Calculated properties

Compound	Symmetry	System	Theory	Remark	Result	measured
LiZrPdGa	F-43m	-	PBEsol	without LO-TO splitting	ω_max(Γ) 397 cm-1	-
tetragonal Au₄Ag₂ZnCd intermetallic	I4/mmm	+2% uniaxial deformation along [110]	r²SCAN	-	a-axis length 4.231 Å; c 15.50 Å; theoretical density 14.15 g/cm^3; nearest-neighbor distance averaged over all atoms 2.849 Å; shortest center-to-vertex distance in the Zn coordination polyhedron 2.829 Å; d_max from Zn to its first coordination shell 3.028 Å	-
cubic Sc₃AlN₄ (scandium aluminum nitride)	Pm3̄m	biaxially strained by +4.5% in the (001) plane, cell otherwise fixed	HSE06	-	nearest-neighbor distance averaged over all atoms 2.205 Å; shortest center-to-vertex distance in the N coordination polyhedron 2.205 Å; d_max from N to its first coordination shell 2.305 Å	-
trigonal CuHfN₂ (copper hafnium nitride)	P3m1	-	r2SCAN+rVV10	-	ΔHf -0.8 eV/atom	-
hexagonal HfNiAs (hafnium nickel arsenide)	P6₃/mmc	-	PET-OMat-S (machine-learned potential)	-	lowest q = 0 optical phonon frequency ν_opt (minus sign if imaginary) 91.37 cm-1	-
orthorhombic Sc₃InN₄ (scandium indium nitride)	Pmmm	(010) in-plane biaxial strain of +2.4%	r²SCAN	-	lowest q = 0 optical phonon frequency ν_opt (minus sign if imaginary) 109.9 cm-1	-
monoclinic CaCdBi₂S₄Br₂	C2/m	-	r²SCAN	-	atomic volume 27 Å³ per atom	-
tetragonal Hf₃Fe₂Ni intermetallic	P4/mmm	-	r²SCAN	-	calculated electronic band gap 0.0 eV	-
Ti2MoGa2	C2/m	-	MS0	-	calculated electronic band gap 0.0 eV	-
IrRhCdPb	F-43m	-	PET-OMat-S (machine-learned potential)	-	ΔHf 0.2 eV/atom	-
tetragonal B₅N₄Sb	I4̄m2	-	AM05	-	average DOS within approximately ±0.2 eV of the Fermi level 0.116 states/eV per atom	-
monoclinic In₃GaP₂Sb₂	C2	(100) in-plane biaxial strain of +3%	r²SCAN	-	a-axis length 13.28 Å; length of lattice vector b 6.317 Å; c 6.304 Å; theoretical density 5.106 g/cm^3; nearest-neighbor distance averaged over all atoms 2.552 Å; shortest center-to-vertex distance in the Ga coordination polyhedron 2.413 Å	-
orthorhombic V₂AlZn₅ intermetallic	C222	-	PET-OMat-S (machine-learned potential)	-	ΔHf 0.1 eV/atom	-
cubic SiGe₃C₄	P4̄3m	-	r²SCAN	-	ΔHf 0.1 eV/atom	-
monoclinic selenium disulfide (SeS₂)	C2	+0.5% uniaxial deformation along [010]	MACE-MPA-0+D3(BJ) (machine-learned potential)	doubtful: it relaxed to a cell whose proportions differ from the given one's by over 8%	atomic volume 27 Å³ per atom	-
trigonal LaAu₂ZnAl₂ intermetallic	P3̄m1	using the LaAu₂ZnGa₂ cell parameters	r²SCAN	-	average DOS within approximately ±0.2 eV of the Fermi level 0.475 states/eV per atom; polarization-averaged intraband plasma energy 5.093 eV; intraband plasma energy for polarisation parallel to the basal plane 5.685 eV; unscreened plasma frequency along c 3.632 eV; ρ × λ (directional average) 12.82 10⁻¹⁶ Ω m²; ρλ figure of merit for basal-plane transport 10.82 10⁻¹⁶ Ω m²	-
orthorhombic V₃MoSi₂ (vanadium molybdenum silicide)	Fmm2	using the Ta₃MoSi₂ cell parameters	PBEsol	-	average DOS within approximately ±0.2 eV of the Fermi level 1.212 states/eV per atom; polarization-averaged intraband plasma energy 2.988 eV; ρ × λ (directional average) 11.64 10⁻¹⁶ Ω m²	-
trigonal RbKZn₂Sb₂ (rubidium potassium zinc antimonide)	P3̄m1	-	PET-OMat-S (machine-learned potential)	without LO-TO splitting	ω_max(Γ) 191 cm-1	-
tetragonal BeHgZn₂Te₄ (beryllium mercury zinc telluride)	P4̄m2	-	HSE06	-	atomic volume 29 Å³ per atom	-
anatase TiO2	I41/amd	-1% biaxial strain in the (100) plane	HSE06+BSE	-	binding energy of the lowest zero-momentum exciton 0.333 eV; E_opt (first bright exciton) 3.641 eV; BSE refractive index at 589 nm 2.558	TiO2 (I41/amd): exciton binding 0.18 eV (for the direct exciton, relative to the direct gap, at 20 K, by photoemission and ellipsometry, on an n-doped single crystal); unstrained TiO2 (anatase, I41/amd): refractive index 2.6 (at 589 nm, single value)
orthorhombic SrCaCdAsSb	Cmc2₁	-	HSE06	-	ΔHf -1.0 eV/atom	-
trigonal NaLiZrF₆ (sodium lithium zirconium fluoride)	P312	-	PET-MAD-S 1.6 (machine-learned potential)	-	incompressibility 54 GPa	-
Ga4AsPSb2	I-4	-	B3LYP	-	atomic volume 26 Å³ per atom	-
trigonal YGeTe₃	P3̄1m	-	rVV10	without LO-TO splitting	ω_max(Γ) 265 cm-1	-